First-principles data

According to rSCAN, orthorhombic Si4Ge3Sn in Amm2 (at 1 GPa) has an atomic volume of 22.6 A^3/atom. According to PET-OMat-S (machine-learned potential), tetragonal Mo3Pt12Al in P4/mmm has an atomic volume of 15.5 A^3/atom. At the PET-OMAD-S (machine-learned potential) level, InGa3Al3As7 in R3m shows an atomic volume of 23.6 A^3/atom. At the SevenNet-0 (machine-learned potential) level, Mg4Hg3S6Se in R3m shows an atomic volume of 25.3 A^3/atom. At the DFT (PBEsol) level, Pb5SnSe3S3 in P4/mmm shows an atomic volume of 26.7 A^3/atom. At the r2SCAN meta-GGA level, hexagonal Ti3Ru2Ga3 in P-62m shows an atomic volume of 15.6 A^3/atom. At the rVV10 level, C8H6I4 in P-1 (at 3 GPa) shows an atomic volume of 14.4 A^3/atom. At the r2SCAN meta-GGA level, rhombohedral InAlSb2 in R3m shows an atomic volume of 32.3 A^3/atom. At the DFT (PBEsol) level, orthorhombic MnFe3PtNi in Pmm2 (remark: doubtful) shows an atomic volume of 11.7 A^3/atom. At the DFT (PBEsol) level, tetragonal Ta4NbMo5 in P4/mmm shows an atomic volume of 16.3 A^3/atom. According to PET-OMat-S (machine-learned potential), orthorhombic NbPt6Zn in Cmmm has an atomic volume of 15.6 A^3/atom. According to DFT (PBEsol), HfTiFe3Sb2 in R3m has an atomic volume of 15.2 A^3/atom. According to SCAN, orthorhombic CsRbAgBi in Ama2 has an atomic volume of 41.8 A^3/atom. According to DFT-LDA, cubic CoPdAs in F-43m has an atomic volume of 14.1 A^3/atom. According to r2SCAN+rVV10, trigonal HfZrSnTe6 in P3m1 has an atomic volume of 31.8 A^3/atom. At the r2SCAN+rVV10 level, tetragonal NiPd5Si3 in I-4m2 (-1.5% uniaxial strain along [100]) shows an atomic volume of 14.7 A^3/atom. According to DFT (PBEsol), L12 Fe3Pt (+4.5% uniaxial strain along [110]) has an atomic volume of 12.5 A^3/atom. When unstrained Fe3Pt (Pm-3m) is measured, the volume is 12.97 Å³/atom (diffraction). According to MACE-MPA-0 (machine-learned potential), rhombohedral Cu2STe in R3m (at 4.5 GPa) has an atomic volume of 20.0 A^3/atom. At the vdW-DF2 level, ReF6 in R-3 shows an atomic volume of 13.0 A^3/atom. At the MACE-MPA-0 (machine-learned potential) level, LaAlTiO5 in C2/c shows an atomic volume of 12.8 A^3/atom. At the MACE-MPA-0 (machine-learned potential) level, cubic VW in Pm-3m shows an atomic volume of 14.7 A^3/atom. At the DFT (PBEsol) level, Mg3Hg5S7Se in P3m1 shows an atomic volume of 24.8 A^3/atom. According to r2SCAN meta-GGA, TaNb2Co2Al7 in Cm (+0.75% uniaxial strain along [010]) has an atomic volume of 14.9 A^3/atom. At the DFT (PBEsol) level, trirutile-type nickel tantalate shows an atomic volume of 11.2 A^3/atom. In the lab, it shows a volume of 11.33 Å³/atom (diffraction). At the DFT (PBEsol) level, Mg4Pt2Ag in R-3m shows an atomic volume of 17.8 A^3/atom. At the r2SCAN+D3(BJ)-ATM level, orthorhombic C2H2N2S2 in Pbca shows an atomic volume of 14.2 A^3/atom. Experimentally, it has a volume of 14.53 Å³/atom (296 K, diffraction). At the DFT (PBEsol) level, orthorhombic W3Co3Pt2 in Pmm2 shows an atomic volume of 13.8 A^3/atom. According to r2SCAN meta-GGA, Ti8Co3Ag in P4/mmm has an atomic volume of 15.1 A^3/atom. According to HSE06 hybrid DFT, δ-AuSn in P63/mmc has an atomic volume of 23.0 A^3/atom. In the lab, AuSn (P63/mmc) shows a volume of 22.35 Å³/atom (diffraction). According to PET-OMAD-S (machine-learned potential), Al4B3As7 in R3m has an atomic volume of 18.9 A^3/atom. At the DFT (PBEsol) level, tetragonal HfTiNi2Ge4 in P4mm shows an atomic volume of 14.8 A^3/atom. At the r2SCAN meta-GGA level, orthorhombic TaV3Ir2Co4 in Pmc21 shows an atomic volume of 12.5 A^3/atom.